DFT results

With LAK, we obtain for rock-salt BrLi (Fm-3m, no. 225) (remark: without LO-TO splitting) a maximum zone-center phonon frequency (no LO-TO splitting) of 126 cm⁻¹. Experimentally, BrLi (Fm-3m) has a highest zone-centre phonon of 170 cm⁻¹ (film, far-infrared transmission).